DFT results

Calculations on Hf$_2$MoIn (space group #123) with PET-OMat-S (machine-learned potential) yield an average volume per atom of 20.3 Å3/atom. With r²SCAN, we obtain for PbSn5Se6 (space group C2/m) a formation energy per atom of -0.45 eV/atom. With HSE06+D3, we obtain for orthorhombic antimony selenide (space group #62) (remark: without LO-TO splitting) a highest optical phonon frequency at Γ of 241 cm⁻¹. Experimentally, Sb2Se3 (Pnma) has a highest zone-centre phonon of 213 cm⁻¹ (at 300 K, by Raman spectroscopy, on a single crystal). Calculations on NbAg4 (space group I4/m) (-3% biaxial strain in the (001) plane) with DFT-LDA (remark: without LO-TO splitting) yield a highest optical phonon frequency at Γ of 218 cm⁻¹. With HSEsol, we obtain for Ta$_2$TiNi (space group #99) a density of states N(E) averaged over approximately E$_F$ ± 0.2 eV of 0.506 states/eV per atom and a Fermi-surface average of v$_F$ of 3.500 10⁵ m/s. Calculations on Zr$_2$Al (space group #38) with HSE yield an average volume per atom of 21.1 Å3/atom. Calculations on ScInAu2O6 (space group P2/m) with GGA-PBEsol (remark: doubtful) yield a static k value of 16.8. With GGA-PBEsol, we obtain for SrLa2SnO6 (space group R-3) a calculated E$_g$ (direct) of 4.221 eV. With r²SCAN, we obtain for TiSiC$_2$ (space group #160) (under an applied pressure of 3 GPa) a ΔV/V$_0$ of -1.516 %. With r²SCAN, we obtain for Rb$_2$MgICl$_3$ (space group #71) an electron band mass of 0.40 m₀. With MACE-MPA-0 (machine-learned potential), we obtain for CsNaOsO4 (space group I-4) (on the lattice of RbNaOsO4) a lowest zone-centre optic mode frequency (negative when imaginary) of 73.25 cm⁻¹. With r2SCAN+D3(BJ), we obtain for Al$_2$SeS (space group #156) (constrained to the Ga$_2$SeS lattice) a lowest zone-centre optic mode frequency (negative when imaginary) of 27.88 cm⁻¹. With HISS, we obtain for ZrNbAs (space group #139) a lowest zone-centre optic mode frequency (negative when imaginary) of 120.0 cm⁻¹. Calculations on titanium gold nitride (Ti3AuN) (space group Pm-3m, No. 221) (+2% biaxial strain in the (001) plane) with DFT-LDA yield a density of states N(E) averaged over approximately E$_F$ ± 0.2 eV of 1.105 states/eV per atom and a maximum spin magnetic moment on a single atom of 0.000 μ_B. With GGA-PBEsol, we obtain for Ti$_2$CN (space group #156) a phonon-induced electrical resistivity parallel to the basal plane at 300 K of 17.57 μΩ-cm, a phonon-induced electrical resistivity in the c direction at 300 K of 22.59 μΩ-cm, an electron-phonon interaction constant lambda of 0.484 and an electron mean free path at 300 K of 6.411 nm. Calculations on Ga5Al3P5As3 (space group P3m1) with GGA-PBEsol yield a lowest zone-centre optic mode frequency (negative when imaginary) of 33.18 cm⁻¹, a mean phonon thermal conductivity κ$_{ph}$ at a temperature of 300 K of 31.89 W/m-K, a phonon thermal conductivity perpendicular to the c-axis at 300 K of 37.70 W/m-K and a mean phonon thermal conductivity κ$_{ph}$ at 300 K, excluding phonon-isotope scattering of 32.57 W/m-K. Calculations on Au$_2$Ag$_2$SnSb (space group #160) with PET-OMAD-S (machine-learned potential) (remark: without LO-TO splitting) yield a highest optical phonon frequency at Γ of 155 cm⁻¹. Calculations on half-Heusler ScPdSb (space group F-43m) with PET-OMat-S (machine-learned potential) yield a lowest zone-centre optic mode frequency (negative when imaginary) of 160.5 cm⁻¹. With HSE, we obtain for α-quartz germanium dioxide (space group #152) a lattice parameter along the a axis of 5.065 Å, a unit cell dimension c of 5.700 Å and a crystal density of 4.116 g/cm3. Measurements on it find a = 4.987, c = 5.652 Å (α-quartz type, 299 K) and a density of 4.25 g/cm³ (hexagonal, 298 K). With PBEsol+DMFT, we obtain for NbCoGa2 (space group P4/mmm) (-3% uniaxial strain along [100]) a largest long-lived d-shell local moment in the paramagnetic state of 0.301 μ_B, a largest instantaneous d-shell magnetic moment of 1.706 μ_B and a QP mass enhancement of 1.507. Calculations on Au5Al (space group P4/mmm) with r²SCAN yield a density of states N(E) averaged over approximately E$_F$ ± 0.2 eV of 0.262 states/eV per atom, a directionally averaged bare plasma frequency of 7.151 eV, an ω$_p$ (basal plane) of 7.516 eV, a ρ$_{0λ}$ averaged over transport directions of 11.19 10⁻¹⁶ Ω m², a resistivity–mean free path product in the basal plane of 10.29 10⁻¹⁶ Ω m² and a ρλ along the c-axis of 13.54 10⁻¹⁶ Ω m². With optPBE-vdW, we obtain for Ti$_3$Cu$_2$ (space group #139) (under an applied pressure of 4 GPa) an average volume per atom of 14.6 Å3/atom. Calculations on OsN2 (space group Pnnm) with DFT-LDA yield a calculated bandgap energy of 0.00 eV. With HSE, we obtain for ScCuCo2C (space group P4/mmm) (remark: doubtful: the cells may be in different spin or electronic states, so their differences needn't come from the stated change) a density of states N(E) averaged over approximately E$_F$ ± 0.4 eV of 0.210 states/eV per atom and a maximum zone-centre phonon frequency ω$_{max}$ of the modelled cell of 740.6 cm⁻¹. Calculations on VIr$_2$Zn (space group #123) ((001)-plane biaxial strain: +2%, cell clamped out of plane) with OFR2 yield a density of states N(E) averaged over approximately E$_F$ ± 0.2 eV of 0.772 states/eV per atom, a Fermi-surface average of v$_F$ of 4.660 10⁵ m/s, a strain energy of 17.77 meV atom⁻¹ and a mean in-plane normal stress in the tension-positive convention of 10.23 GPa. Calculations on BeCd4Se3Te2 (space group Imm2) (at 2 GPa) with HSE yield a lattice parameter along the a axis of 4.212 Å, a cell length b of 4.250 Å, a unit cell dimension c of 30.88 Å, a crystal density of 5.713 g/cm3, a mean nearest-neighbor separation of 2.583 Å and a shortest Te–neighbor distance in the first coordination shell of 2.468 Å. With WC, we obtain for Mn$_3$Mo (space group #71) (-2.4% (001) biaxial strain) a net magnetic moment μ of 0.79 μ_B/atom. Calculations on MnFe2Ga3 (space group Cmmm) with r2SCAN+rVV10 yield a density of states N(E) averaged over approximately E$_F$ ± 0.4 eV of 0.391 states/eV per atom and a maximum spin magnetic moment on a single atom of 3.303 μ_B. Calculations on CaRhZn2 (space group R3m) with r²SCAN yield a formation energy per atom of -0.39 eV/atom. Calculations on CdNbCu$_4$ (space group #216) with r²SCAN yield a density of states N(E) averaged over approximately E$_F$ ± 0.2 eV of 0.811 states/eV per atom. Calculations on Ba2IrO3 (space group Immm) with GGA-PBEsol yield an average volume per atom of 16.9 Å3/atom. Calculations on Pd2AuZn3 (space group P4/mmm) (+0.5% biaxial strain in the (001) plane) with HSE yield a calculated bandgap energy of 0.00 eV.